First-principles data

Q: What does MACE-MPA-0 (machine-learned potential) give for Sr4Cd5La (P4/mmm) (remark: without LO-TO splitting)?
A: The highest-frequency Γ mode without LO–TO splitting is 98 cm-1.

Q: What does r²SCAN give for SrMg$_{2}$O$_{3}$ (Immm, orthorhombic) (cell parameters taken from BaMg$_{2}$O$_{3}$)?
A: The calculated E$_{gap}$ is 3.7 eV.

Task: estimate the PBEsol result for CsH3Zn2S2O10 (C2/m).
Answer: lowest zone-centre optic mode frequency (negative when imaginary) 18.87 cm-1, average high-frequency dielectric constant 2.645 and mean long-wavelength refractive index 1.626

Q: What does PBEsol give for InSe$_{2}$ (P-3m1, trigonal)?
A: The bulk modulus K is 63 GPa.

Task: estimate the r²SCAN result for Na$_{3}$CrH$_{6}$ (C2/m, monoclinic) (ε$_{biax}$ = -1% in the (001) plane).
Answer: cell volume per atom 11 Å3/atom

Task: estimate the PBEsol result for NbWCu2Al4 (C222) (P-4m2 order).
Answer: cell volume per atom 14 Å3/atom

Q: What does r²SCAN give for BaCo$_{2}$Si (P6$_{3}$/mmc, hexagonal) (remark: doubtful)?
A: The bulk modulus K is 80 GPa.

Task: estimate the PET-OMat-S (machine-learned potential) result for SrAg$_{2}$Sn$_{2}$ (Pmmn, orthorhombic).
Answer: bulk modulus K 49 GPa

Task: estimate the MACE-MPA-0 (machine-learned potential) result for V5RhAl2 (P-4m2).
Answer: lowest zone-centre optic mode frequency (negative when imaginary) 106.8 cm-1

Q: What does SevenNet-0 (machine-learned potential) give for NaAgF$_{3}$ (Pm-3m, cubic)?
A: The bulk modulus K is 54 GPa.

Task: estimate the PBEsol result for Ag4InGa (Cmcm) (-1% biaxial strain in the (100) plane).
Answer: mean density of states in a window of roughly ±0.4 eV centred on E$_{F}$ 0.232 states/eV per atom, energy difference ΔE with respect to the unstrained lattice 1.977 meV atom⁻¹ and average of the two in-plane principal stresses (tension taken as positive) -1.936 GPa

Q: What does HSE06 give for Pt$_{2}$Si (Fm-3m, cubic)?
A: The mean density of states in a window of roughly ±0.2 eV centred on E$_{F}$ is 0.461 states/eV per atom and the average electron speed at the Fermi level is 6.515 10⁵ m/s.

Q: What does r²SCAN give for La4Ir3Ge (Pmm2) (at 1.5 GPa)?
A: The cell volume per atom is 24 Å3/atom.

Q: What does PBEsol give for In$_{2}$TiF$_{6}$ (C2/m, monoclinic)?
A: The directionally averaged hole effective mass (harmonic mean) is 0.665 m0 and the median optical transition energy E$_{med}$ is 4.798 eV.

Task: estimate the PBEsol result for LiAgCu$_{4}$Ga$_{2}$S$_{8}$ (Amm2, orthorhombic).
Answer: mean density of states in a window of roughly ±0.4 eV centred on E$_{F}$ 0.620 states/eV per atom

Q: What does HSE06+D3 give for ZrS$_{2}$I$_{2}$ (P-1, triclinic) (ε$_{biax}$ = +1% in the (001) plane)?
A: The unit cell dimension a is 7.242 Å, the lattice constant b is 7.258 Å, the unit cell dimension c is 8.023 Å, the density is 4.218 g/cm3, the average distance from each atom to its closest neighbor is 2.515 Å and the shortest bond length from Zr to its first coordination sphere is 2.582 Å.

Task: estimate the r²SCAN result for Mg5HgSSe5 (R3).
Answer: directionally averaged hole effective mass (harmonic mean) 0.559 m0

Q: What does HSE06 give for Ca4BiTe2Br (Cccm)?
A: The relative energy E$_{rel}$ (reference: I4/mmm ordering) is 18.59 meV atom⁻¹.

Q: What does r²SCAN give for an ultrathin sheet of InC$_{12}$?
A: The ΔE$_{f}$ is 0.0 eV atom⁻¹.

Task: estimate the rVV10 result for borazine (BNH$_{2}$) (at 0.5 gigapascals) (remark: without LO-TO splitting).
Answer: highest-frequency Γ mode without LO–TO splitting 3475 cm-1
When BNH2 (P43212) at ambient pressure is measured, the highest zone-centre phonon is 3442 cm⁻¹ (105 K, ATR infrared spectroscopy).

Task: estimate the PBEsol result for Sr2Fe2O5 (Pbcm) (+0.8% uniaxial strain along [010]).
Answer: net magnetic moment μ 0.9 μ_B/atom

Task: estimate the r²SCAN result for ScNiCoGe (F-43m, cubic) (at 15 gigapascals).
Answer: cell volume per atom 12 Å3/atom

Task: estimate the PBEsol result for LiO$_{4}$Cl (P4$_{2}$/nmc, tetragonal) (remark: doubtful).
Answer: cell volume per atom 14 Å3/atom
Measurements on LiO4Cl (Pnma) find a volume of 12.05 Å³/atom (diffraction).

Task: estimate the r²SCAN result for Ta$_{7}$Ru (Im-3m, cubic).
Answer: cell volume per atom 17 Å3/atom

Task: estimate the MACE-MPA-0 (machine-learned potential) result for Si$_{7}$C (Pm, monoclinic) (ε$_{biax}$ = +3% in the (100) plane).
Answer: energy difference ΔE with respect to the unstrained lattice 15.65 meV atom⁻¹ and average of the two in-plane principal stresses (tension taken as positive) 4.591 GPa

Task: estimate the mBEEF result for FrAgCu2S2 (C2/m) (C2/m order with 33% unlike pairs) (remark: doubtful: it includes the strain energy of another functional's geometry).
Answer: ΔE$_{f}$ -0.6 eV atom⁻¹

Q: What does PBEsol give for RuRh$_{4}$Ni$_{5}$ (P3m1, trigonal) (+2.25% biaxial strain in (0001), no Poisson relaxation)?
A: The mean density of states in a window of roughly ±0.2 eV centred on E$_{F}$ is 1.737 states/eV per atom, the degree of spin polarisation around E$_{F}$ is -36.00 %, the highest spin moment of any atom is 0.810 μ_B, the energy difference ΔE with respect to the unstrained lattice is 21.71 meV atom⁻¹ and the average of the two in-plane principal stresses (tension taken as positive) is 11.74 GPa.

Q: What does r2SCAN+rVV10 give for SnGeO3 (R-3) (+1% uniaxial strain along [11-20])?
A: The cell volume per atom is 15 Å3/atom.

Q: What does LDA give for Hf3ZrO8 (I-42m)?
A: The calculated E$_{gap}$ is 4.3 eV.

Task: estimate the BLYP result for La$_{5}$Ag$_{4}$Sn (P4/mmm, tetragonal) (+1.12% [110]/[001] shear strain).
Answer: mean density of states in a window of roughly ±0.2 eV centred on E$_{F}$ 1.166 states/eV per atom, energy difference ΔE with respect to the unstrained lattice 0.163 meV atom⁻¹ and stress in shear 0.176 GPa

Task: estimate the HSE06 result for powellite (CaMoO$_{4}$) (remark: doubtful).
Answer: directionally averaged hole effective mass (harmonic mean) 2.029 m0

Task: estimate the HSE06 result for SrCo$_{2}$O$_{3}$ (Cmmm, orthorhombic) (+2.25% [001]/[010] shear strain) (remark: doubtful).
Answer: net magnetic moment μ 0.3 μ_B/atom